Simulation summary

Compound & Space group & System & measured & Method & Remark & Volume per atom [Å^3/atom] \\
\hline
Nb5Au3 & P4/mmm, No. 123 & - & - & PBEsol & - & 17 \\
Sr3Al3Si2SbO14 & P321, No. 150 & (0001) in-plane biaxial strain of -1.5% & - & MACE-MPA-0 (machine-learned potential) & - & 13 \\
L12 TiPd3 & Pm-3m, No. 221 & -3.6% [111] uniaxial strain & unstrained TiPd3 (Pm-3m): volume 13.94 Å³/atom (diffraction) & HSE06 & - & 14 \\
LaCoO3 & Imma & - & LaCoO3 (Pm-3m): volume 11.15 Å³/atom (diffraction) & HSE06 & doubtful & 11 \\
KTlI2 & R-3m & at 2 GPa & - & N12 & - & 40 \\
Ti4CrMoPt2 & P4/mmm, No. 123 & - & - & PET-OMat-S (machine-learned potential) & - & 15 \\
W2Ta2C3 & C2/m & - & - & r2SCAN & - & 12 \\
TiVCSi & P-3m1 & -0.8% uniaxial strain along [0001] & - & r2SCAN+rVV10 & - & 12 \\
RuO2 & C2/m & -0.5% biaxial strain in the (001) plane & unstrained RuO2 (P42/mnm): volume 10.46 Å³/atom (diffraction) & r2SCAN & - & 11 \\
Sr2Pt3LiSb4 & P-4m2 & - & - & r2SCAN & - & 24 \\
Ir2Pd2CoNi3Si4 & Fmm2, No. 42 & - & - & SevenNet-l3i5 (machine-learned potential) & - & 13 \\
NaAlSiO4 & C2, No. 5 & - & NaAlSiO4 (P32): volume 13.44 Å³/atom (300 K, diffraction) & HSE06 & - & 13 \\